Calculated properties

crystal; space group; system; functional; remark; result; expt.
GeBi2Se2Te2; Imm2; -; optB88-vdW; doubtful: the gap is so narrow that the bands may be crossed or inverted; theoretical smallest direct gap 0.325 eV; -
wurtzite SiGe; P63mc; at 2 GPa; DFT-HSE06; -; theoretical band gap 0.96 eV; Si0.5Ge0.5 (alloy, amorphous): optical gap 1.43 eV (film, hydrogenated a-Si,Ge:H, about 50 at.% Ge, magnetron sputtered, Tauc plot)
silicon(IV) oxide; Cc; -; DFT-PBEsol; -; volume 15.5 Å³ per atom; volume 14.65 Å³/atom (diffraction)
Ga6PAs4Sb; R3; -; PET-OMAD-S (machine-learned potential); -; elastic constant C44 29.52 GPa; -